At the PBE level, ScAlN2 (P4/mmm) shows a unit cell dimension a of 3.063 Å, a lattice constant c of 4.352 Å, a ρ of 4.066 g/cm^3, an average nearest-neighbor distance ⟨dNN⟩ of 2.166 Å, a minimum first-shell coordination distance d_min of N of 2.166 Å and a longest center-to-vertex distance in the N coordination polyhedron of 2.176 Å.
At the r2SCAN level, W2MoO9 (P4/mmm) (at 8 gigapascals) shows a unit cell dimension a of 3.765 Å, a lattice constant c of 11.29 Å, a ρ of 6.302 g/cm^3, an average nearest-neighbor distance ⟨dNN⟩ of 1.881 Å, a minimum first-shell coordination distance d_min of W of 1.883 Å and a longest center-to-vertex distance in the W coordination polyhedron of 1.887 Å.
At the PBE level, Pd3CoSe2Te2 (P3m1) ((0001) biaxial strain, ε = +2.4%) shows a unit cell dimension a of 4.072 Å, a lattice constant c of 11.04 Å, a ρ of 8.285 g/cm^3, an average nearest-neighbor distance ⟨dNN⟩ of 2.667 Å, a minimum first-shell coordination distance d_min of Se of 2.583 Å and a longest center-to-vertex distance in the Se coordination polyhedron of 2.823 Å.
According to PBE, a 2D sheet of Ge2MoCrTe6 has a unit cell dimension a of 6.979 Å, an average nearest-neighbor distance ⟨dNN⟩ of 2.628 Å, a thickness between the outermost atoms of 3.495 Å, a minimum first-shell coordination distance d_min of Ge of 2.417 Å and a longest center-to-vertex distance in the Ge coordination polyhedron of 2.635 Å.
At the PBE level, MgZn2O3 (P3m1) ((0001) biaxial strain, ε = -1.5%) shows a unit cell dimension a of 3.246 Å, a lattice constant c of 15.95 Å, a ρ of 4.634 g/cm^3, an average nearest-neighbor distance ⟨dNN⟩ of 1.986 Å, a minimum first-shell coordination distance d_min of Mg of 1.970 Å and a longest center-to-vertex distance in the Mg coordination polyhedron of 1.993 Å.
Measurements on unstrained PtBi2 (pyrite, Pa-3) find a density of 13.526 g/cm³ (298 K). Measurements on unstrained PtBi2 (trigonal layered, noncentrosymmetric P31m) find a = 6.571, c = 6.171 Å (single crystal, single-crystal X-ray diffraction). According to PBE, t-PtBi2 ((0001) biaxial strain, ε = +1.2%) has a unit cell dimension a of 6.769 Å, a lattice constant c of 6.224 Å, a ρ of 12.37 g/cm^3, an average nearest-neighbor distance ⟨dNN⟩ of 2.817 Å, a minimum first-shell coordination distance d_min of Bi of 2.767 Å and a longest center-to-vertex distance in the Bi coordination polyhedron of 2.874 Å.
According to PBEsol, PbZnTe2 (I4/mcm) (at 2 GPa) has a unit cell dimension a of 7.757 Å, a lattice constant c of 6.920 Å, a ρ of 8.420 g/cm^3, an average nearest-neighbor distance ⟨dNN⟩ of 2.825 Å, a minimum first-shell coordination distance d_min of Zn of 2.659 Å and a longest center-to-vertex distance in the Zn coordination polyhedron of 2.659 Å.
According to PBEsol, Mg2Pb3S4Se (Imm2) ((001) biaxial strain, ε = +1%) has a unit cell dimension a of 3.998 Å, a unit-cell parameter b of 5.841 Å, a lattice constant c of 20.12 Å, a ρ of 6.201 g/cm^3, an average nearest-neighbor distance ⟨dNN⟩ of 2.744 Å and a minimum first-shell coordination distance d_min of Pb of 2.813 Å.
According to PBE, Co2NiSn2S2 (C2/m) ((001) biaxial strain, ε = -1.5%) has a unit cell dimension a of 9.172 Å, a unit-cell parameter b of 5.386 Å, a lattice constant c of 5.447 Å, a ρ of 7.149 g/cm^3, an average nearest-neighbor distance ⟨dNN⟩ of 2.314 Å and a minimum first-shell coordination distance d_min of Co of 2.172 Å.
At the PBEsol level, Au6SnGe (Pmm2) shows a unit cell dimension a of 4.843 Å, a unit-cell parameter b of 5.900 Å, a lattice constant c of 5.001 Å, a ρ of 15.96 g/cm^3, an average nearest-neighbor distance ⟨dNN⟩ of 2.867 Å and a minimum first-shell coordination distance d_min of Sn of 2.907 Å.
According to PBE, CoNiAl2 (P4/mmm) has a unit cell dimension a of 4.053 Å, a lattice constant c of 2.902 Å, a ρ of 5.976 g/cm^3 and an average nearest-neighbor distance ⟨dNN⟩ of 2.493 Å.
According to PBE, PdAg4Cd2In (R-3m) has a unit cell dimension a of 4.724 Å, a lattice constant c of 23.48 Å, a ρ of 9.634 g/cm^3, an average nearest-neighbor distance ⟨dNN⟩ of 2.851 Å, a minimum first-shell coordination distance d_min of Ag of 2.807 Å and a longest center-to-vertex distance in the Ag coordination polyhedron of 3.413 Å.
At the PBEsol level, NaLiGe2Ta2O10 (C2) shows a unit cell dimension a of 6.619 Å, a unit-cell parameter b of 8.977 Å, a lattice constant c of 7.383 Å, a ρ of 5.800 g/cm^3, an average nearest-neighbor distance ⟨dNN⟩ of 1.854 Å and a conventional unit cell angle β of 114.5 deg.
According to PBEsol, a 2D sheet of Bi5SbTe9 has a unit cell dimension a of 4.325 Å, a unit-cell parameter b of 22.51 Å, an average nearest-neighbor distance ⟨dNN⟩ of 3.055 Å, a thickness between the outermost atoms of 7.529 Å, a minimum first-shell coordination distance d_min of Sb of 2.955 Å and a longest center-to-vertex distance in the Sb coordination polyhedron of 3.183 Å.
According to rev-vdW-DF2, WMo3Se6Te2 (P3m1) (under uniaxial strain of -2% in the [1-100] direction) has a unit cell dimension a of 3.312 Å, a lattice constant c of 26.70 Å, a ρ of 7.765 g/cm^3, an average nearest-neighbor distance ⟨dNN⟩ of 2.562 Å, a minimum first-shell coordination distance d_min of Se of 2.526 Å and a longest center-to-vertex distance in the Se coordination polyhedron of 2.558 Å.
In experiments on Sr2GaTaO6 (I4/m), a = 5.577 Å (X-ray powder diffraction). According to PBEsol, Sr2GaTaO6 (I4/m) has a unit cell dimension a of 5.549 Å, a lattice constant c of 7.935 Å, a ρ of 7.093 g/cm^3 and an average nearest-neighbor distance ⟨dNN⟩ of 2.106 Å.
At the PBEsol level, a 2D sheet of Sb2S3 (uniaxial strain of -2% in the sheet plane, transverse to the shortest primitive vector) shows a unit cell dimension a of 3.809 Å, a unit-cell parameter b of 10.49 Å, an average nearest-neighbor distance ⟨dNN⟩ of 2.512 Å, a thickness between the outermost atoms of 5.088 Å, a minimum first-shell coordination distance d_min of Sb of 2.436 Å and a longest center-to-vertex distance in the Sb coordination polyhedron of 2.894 Å.
At the PBE level, ScInN2 (C2) shows a unit cell dimension a of 5.665 Å, a unit-cell parameter b of 9.751 Å, a lattice constant c of 5.665 Å, a ρ of 6.348 g/cm^3, an average nearest-neighbor distance ⟨dNN⟩ of 2.263 Å and a conventional unit cell angle β of 109.6 deg.
According to PBE, Ba2Mn3As4 (I222) has a unit cell dimension a of 5.875 Å, a unit-cell parameter b of 11.79 Å and a lattice constant c of 12.45 Å.
According to r2SCAN, TaNbMo2P4 (Amm2) ((001) biaxial strain, ε = -1.5%) has a unit cell dimension a of 3.228 Å, a unit-cell parameter b of 6.398 Å, a lattice constant c of 11.54 Å, a ρ of 8.220 g/cm^3, an average nearest-neighbor distance ⟨dNN⟩ of 2.457 Å and a minimum first-shell coordination distance d_min of Nb of 2.486 Å.
At the PBEsol level, wurtzite SiGe shows a unit cell dimension a of 3.900 Å, a lattice constant c of 6.441 Å, a ρ of 3.943 g/cm^3, an average nearest-neighbor distance ⟨dNN⟩ of 2.393 Å, a minimum first-shell coordination distance d_min of Si of 2.393 Å and a longest center-to-vertex distance in the Si coordination polyhedron of 2.410 Å.
At the PBE+D3(BJ) level, In2B4N3P3 (Amm2) (at 6 GPa) shows a unit cell dimension a of 5.911 Å, a unit-cell parameter b of 3.157 Å, a lattice constant c of 17.04 Å, a ρ of 4.260 g/cm^3, an average nearest-neighbor distance ⟨dNN⟩ of 1.686 Å and a minimum first-shell coordination distance d_min of In of 1.966 Å.
At the PBE level, Cd3HgZn2Te6 (P3m1) (at 1.5 gigapascals) shows a unit cell dimension a of 4.495 Å, a lattice constant c of 22.33 Å, a ρ of 6.094 g/cm^3, an average nearest-neighbor distance ⟨dNN⟩ of 2.736 Å, a minimum first-shell coordination distance d_min of Te of 2.650 Å and a longest center-to-vertex distance in the Te coordination polyhedron of 2.824 Å.
When HgGa2Te4 (I-4) is measured, a = 6.005 Å (tetragonal defect chalcopyrite type) and the density is 6.42 g/cm³ (direct experimental density, not x-ray). According to PBEsol, defect chalcopyrite HgGa2Te4 (I-4) has a unit cell dimension a of 6.089 Å, a lattice constant c of 11.80 Å, a ρ of 6.458 g/cm^3 and an average nearest-neighbor distance ⟨dNN⟩ of 2.662 Å.
In experiments on TiB (Pnma), a = 6.14, c = 4.57 Å (polycrystal, Debye-Scherrer X-ray powder diffraction, on the paper's own axes). In experiments on unstrained TiB (Pnma), the density is 4.5 g/cm³. According to LDA, TiB (Pnma) (-0.5% biaxial strain in the (001) plane) has a unit cell dimension a of 5.981 Å, a unit-cell parameter b of 2.993 Å, a lattice constant c of 4.502 Å, a ρ of 4.835 g/cm^3, an average nearest-neighbor distance ⟨dNN⟩ of 2.043 Å and a minimum first-shell coordination distance d_min of B of 1.779 Å.
At the PBE level, LaBiAl2O6 (R32) ((0001) biaxial strain, ε = -1.5%) shows a unit cell dimension a of 5.342 Å, a lattice constant c of 13.27 Å, a ρ of 7.565 g/cm^3, an average nearest-neighbor distance ⟨dNN⟩ of 2.014 Å, a minimum first-shell coordination distance d_min of O of 1.909 Å and a longest center-to-vertex distance in the O coordination polyhedron of 1.920 Å.
At the PBEsol level, SnSi6C7 (R3m) (-2.4% uniaxial strain along [0001]) shows a unit cell dimension a of 3.158 Å, a lattice constant c of 52.99 Å, a ρ of 4.042 g/cm^3, an average nearest-neighbor distance ⟨dNN⟩ of 1.870 Å, a minimum first-shell coordination distance d_min of Si of 1.817 Å and a longest center-to-vertex distance in the Si coordination polyhedron of 1.917 Å.
At the PBE level, CoNi2GeAl2 (P4mm) (under uniaxial strain of +2.4% in the [110] direction) shows a unit cell dimension a of 2.943 Å, a lattice constant c of 8.537 Å, a ρ of 6.805 g/cm^3, an average nearest-neighbor distance ⟨dNN⟩ of 2.488 Å, a minimum first-shell coordination distance d_min of Ni of 2.492 Å and a longest center-to-vertex distance in the Ni coordination polyhedron of 2.943 Å.
At the PBEsol level, Bi4PO4I (C2/m) shows a unit cell dimension a of 12.70 Å, a unit-cell parameter b of 3.857 Å, a lattice constant c of 8.153 Å, a ρ of 9.120 g/cm^3, an average nearest-neighbor distance ⟨dNN⟩ of 2.414 Å and a conventional unit cell angle β of 105.3 deg.
Experimentally, Au5Sn (R32) has a = 5.092, c = 14.333 Å (diffraction) and a density of 16300 kg/m³ (ζ'). At the PBE level, Au5Sn (R32) shows a unit cell dimension a of 5.175 Å, a lattice constant c of 14.65 Å, a ρ of 16.17 g/cm^3 and an average nearest-neighbor distance ⟨dNN⟩ of 2.947 Å.
According to PBE, Hf4Ni3Sb2As6 (P-4m2) has a unit cell dimension a of 3.921 Å and a lattice constant c of 17.57 Å.
According to PBE, CaMnF4 (I4/mcm) has a unit cell dimension a of 5.460 Å, a lattice constant c of 10.81 Å, a ρ of 3.526 g/cm^3, an average nearest-neighbor distance ⟨dNN⟩ of 2.135 Å, a minimum first-shell coordination distance d_min of Mn of 2.086 Å and a longest center-to-vertex distance in the Mn coordination polyhedron of 2.086 Å.